Hf2Zr2SnSe10 (P-3m1), neutral V_Se (site 3 of 5), vs. pure elements, 45 atoms/cell by rev-vdW-DF2 -> formation energy 3.10 eV
Y3PS2 (C2/m) by r²SCAN -> lattice parameter along the a axis 6.827 Å, b lattice parameter 11.84 Å, unit-cell parameter c 6.850 Å, density 4.603 g/cm^3, ⟨dNN⟩ 2.763 Å, angle between the a and c axes of the conventional cell 109.4 °
(100)-oriented Cu2SiS3 surface (Imm2), slab thickness = 10.9 Å by r²SCAN+D4 -> calculated minimum direct band gap 0.716 eV [expt.: bulk Cu2SiS3 (Cc): band gap 2.56 eV (powder)]
(10-10)-oriented VMoF6 surface (R-3), slab thickness = 7.4 Å by HSE06 -> surface energy σ 0.85 J/m^2
CoNi2Cu2 (P-3m1) by PBEsol -> density of states N(E) averaged over approximately EF ± 0.4 eV 0.914 states/eV per atom, electron spin polarization in an energy window around EF -54.30 %, largest single-site spin moment (m_max) 1.702 μB
RhCoNiAl3 (P3m1) by r²SCAN (remark: doubtful: it includes the strain energy of another functional's geometry) -> E_f -0.79 eV atom⁻¹
Ca4Pt2Pd, (0001)-oriented film, roughly 8 angstroms thick, using the ordered phase's crystallographic axes, outermost calcium atoms replaced by strontium by LDA -> calculated energy gap 0.00 eV
MgRhCu2 (P4/mmm), neutral N interstitial, 32-atom cell, from the pure elements by OFR2 (remark: doubtful: it includes the strain energy of another functional's geometry) -> formation energy 0.14 eV
InGa2N2As (P3m1), neutral Ga vacancy (next to 4 N), 48-atom cell, from the pure elements by MACE-MPA-0+D3(BJ) (machine-learned potential) -> formation energy 3.86 eV
Pt2NiCu5 (Pbam), neutral Cu_Ni, vs. pure elements, 32 atoms/cell by PBEsol -> formation energy -0.22 eV
SrPtSb (P-6m2), neutral H interstitial, 24-atom cell by LAK -> density of states N(E) averaged over approximately EF ± 0.4 eV 0.451 states/eV per atom
BiSbIn2O6 (R3) by PBEsol -> V/N 14.4 A^3/atom
(110)-oriented Ti3VCo4 surface (P4/mmm), slab thickness = 4.1 Å by r²SCAN (remark: doubtful) -> surface energy σ 2.30 J/m^2
(100)-oriented Zr3Se2 surface (I4/mmm), slab thickness = 7.3 Å by r²SCAN+SOC -> vacuum work function 3.62 eV
BaSr2FeSn2O9 (P-3m1) by r²SCAN+rVV10 (remark: doubtful: it includes the strain energy of another functional's geometry) -> E_f -2.44 eV atom⁻¹
Ti3RhPt2 (P4/mmm), (101) surface, 10.9 Å film by r²SCAN+SOC -> density of states N(E) averaged over approximately EF ± 0.2 eV 0.986 states/eV per atom